Crystal & Space group & System & Method & Volume [Å³/atom] & experimental value \\
\hline
MgAg5Ca & I-4m2 & - & r2SCAN meta-GGA & 19.8 & - \\
BeSe & P4/nmm & - & r2SCAN+D3(BJ) & 18.4 & - \\
AlIn2ScN4 & Amm2 & at 10 GPa & DFT (PBEsol) & 13.0 & - \\
Zn3BeSe3Te & R3m & - & HSE06 hybrid DFT & 23.1 & - \\
ZnPd2V & P4/mmm & - & r2SCAN-L & 14.2 & - \\
PbMnBr2I2 & C2/m & - & LDA+U & 32.3 & - \\
roaldite (Fe4N) & - & - & HSE06 hybrid DFT & 11.1 & Fe4N (P-43m): volume = 10.89 Å³/atom (diffraction) \\
ordered MgS0.5Se0.5 & R-3m & - & r2SCAN-L & 18.7 & - \\